First-principles data

## AuGa2 (space group Fm-3m)
r2SCAN results
energy of formation: -0.23 eV/atom

## fluorite-type SrCl2
revTPSS results
energy of formation: -2.59 eV/atom
observed: formation enthalpy = -833.85 kJ/mol (298.15 K)

## D024 ZrPd3
LAK results
energy of formation: -0.70 eV/atom
observed: formation enthalpy = -337.6 kJ/mol (powder, direct synthesis calorimetry)

## zircon-type YVO4
rVV10 results
energy of formation: -3.23 eV/atom